Task: estimate the r2SCAN+U result for Al₃VO₆ in #12.
Answer: crystal density 3.84 g/cc and decomposition energy (negative if stable) 30 meV per atom

Q: What does DFT (r2SCAN) give for a He interstitial defect (Heᵢ) in platinum silicide in #140?
A: The Eb of one added He atom is -0.16 eV, the relaxation volume of one He interstitial is 0.9 Å³ and the change in total magnetic moment of the cell on adding one He atom is 0.00 Bohr magnetons.

Task: estimate the PBEsol ΔSCF, scaled to measurement result for CaMgW₂O₈ in #14.
Answer: predicted lowest Ce³⁺ 4f → 5d excitation energy 3.37 eV

Task: estimate the DFT (r2SCAN) result for Ho₆Ir₅ in #71 (remark: 4f moments left out).
Answer: net spin moment 0.00 μ_B/atom

Task: estimate the the study of doping limits (r2SCAN, against HSE06's band edges) result for Na₂PdC₂ in #164.
Answer: Fermi-level limit for hole doping, measured upward from the top of the valence band 1.45 eV and n-type pinning energy below the CBM -1.73 eV

Q: What does DFT (r2SCAN) give for the (01-11) surface of Ba₄CaMgH₁₂ in #164?
A: The surface energy is 0.48 J m⁻².

Task: estimate the evGW0 result for ordered Sn₀.₈₇₅Ge₁.₁₂₅O₃ in #146.
Answer: calculated VBM–CBM gap 4.57 eV

Q: What does hybrid DFT (HSE06) give for Y2CoMnO6 in Cm?
A: The largest atomic magnetic moment is 3.23 Bohr magnetons and the spontaneous magnetization is 0.00 T.

Task: estimate the DFT (r2SCAN) result for Ta₆NiPd in #200.
Answer: crystal density 15.50 g/cc, decomposition energy (negative if stable) 81 meV per atom, cohesive energy (E_coh) 7.18 eV atom⁻¹ and total density of states (TDOS) at EF 0.79 per eV per atom

Task: estimate the DFT (r2SCAN) result for scheelite-type yttrium tantalate.
Answer: formation enthalpy -3.55 eV atom⁻¹
Experiment gives YTaO4 (M' monoclinic, P2/c) a formation enthalpy of -2067 kJ/mol (powder, 298 K, oxide melt solution calorimetry with literature oxide enthalpies).

Q: What does r2SCAN+rVV10 give for NiNb₃F₁₈ in #2?
A: The crystal density is 3.97 g/cc, the decomposition energy (negative if stable) is 24 meV per atom and the cohesive energy (E_coh) is 4.96 eV atom⁻¹.

Q: What does DFT (r2SCAN) give for Ba₃PbBi₄O₁₂ in #1?
A: The shear modulus is 41 GPa and the modulus of elasticity is 107 GPa.

Task: estimate the hybrid DFT (HSE06) result for beta-alumina-type KGa₁₁O₁₇.
Answer: calculated VBM–CBM gap 4.35 eV

Q: What does r2SCAN+rVV10 give for SrSi(BO₃)₂ in #148?
A: The bulk modulus is 147 GPa.

Q: What does DD-r2SCANH give for CrC₁₆S₇F₄₈ in #1?
A: The calculated VBM–CBM gap is 6.46 eV.

Q: What does DFT (r2SCAN) give for Cu₂Pa₄O₁₁ in #15?
A: The formation enthalpy is -3.19 eV atom⁻¹.

Task: estimate the r2SCAN+rVV10 result for NiPt₂Ag₂ in #166.
Answer: bulk modulus 181 GPa

Q: What does DD-RSH-CAM with spin-orbit coupling give for Cu2BeSiTe4 in Pc?
A: The offset of the lowest direct gap above the band gap calculated with DD-RSH-CAM is 0.35 eV.

Task: estimate the DFT (r2SCAN) result for Pb₂SnO₆ in #136.
Answer: net spin moment 0.00 μ_B/atom

Q: What does DFT (r2SCAN) give for Ni₂Cu₂Zn₃Sn in #224?
A: The net spin moment is 0.00 μ_B/atom.

Task: estimate the DD-r2SCANH with spin-orbit coupling result for ordered Mg₀.₇₅Zn₀.₂₅O in #221.
Answer: offset of the lowest direct gap above the band gap computed with DD-r²SCANH 1.07 eV

Q: What does the study of a defect (r2SCAN, against HSE06's band edges) give for an Ag interstitial defect (Agᵢ) in SrLa₂Al₂TiO₉ in #158?
A: The defect formation energy at mid-gap under the most favorable growth conditions is 6.81 eV and the Ag_i formation energy (EF at midgap, elemental Ag reference) is 6.81 eV.

Task: estimate the hybrid DFT (HSE06) result for RbTh2(AsO4)3 in C2/c.
Answer: calculated VBM–CBM gap 6.19 eV

Q: What does DFT (r2SCAN) give for tetragonal scheelite BiVO4 in I41/a?
A: The atomic volume is 12.7 A^3/atom.
Experiment gives BiVO4 (Pbcn) a volume of 13.46 Å³/atom (diffraction).